{"compound": "rhombohedral AlGaO₃", "space_group": "R3c, no. 161", "system": "(0001)-plane biaxial strain: +1.2%", "method": "DFT (PBE)", "cell volume per atom [Å³ per atom]": 10}
{"compound": "W3Mn3Pt2", "space_group": "P-6m2", "system": "+3% biaxial strain in the (11-20) plane", "method": "PET-OMat-S (machine-learned potential)", "cell volume per atom [Å³ per atom]": 15}
{"compound": "trigonal SrSnMoO₆", "space_group": "P312, no. 149", "method": "DFT (PBEsol)", "cell volume per atom [Å³ per atom]": 14}
{"compound": "fluorite CdF₂", "system": "(001)-plane biaxial strain: -3.6%", "method": "DFT (PBE)", "cell volume per atom [Å³ per atom]": 13, "experiment": "unstrained CdF2 (Fm-3m): volume = 13.03 Å³/atom (diffraction)"}